Calculated properties

Calculations on SiSe (Cmc21, #36) with evGW0 from r2SCAN yield a smallest direct gap from eigenvalue self-consistent GW0 of 1.54 eV.
Measurements on LaGaO3 (orthorhombic perovskite, Pnma) find a band gap of 4.4 eV. Calculations on cubic LaGaO3 with evGW0 from r2SCAN yield a smallest direct gap from eigenvalue self-consistent GW0 of 5.66 eV.
Calculations on HgGa2O4 (Fd-3m, #227) with evGW0 from r2SCAN yield a smallest direct gap from eigenvalue self-consistent GW0 of 2.63 eV.
In experiments on GaPO4 (P3121), the band gap is 7.1 eV. With evGW0 from r2SCAN, we obtain for alpha-GaPO4 (P3121) a smallest direct gap from eigenvalue self-consistent GW0 of 8.85 eV.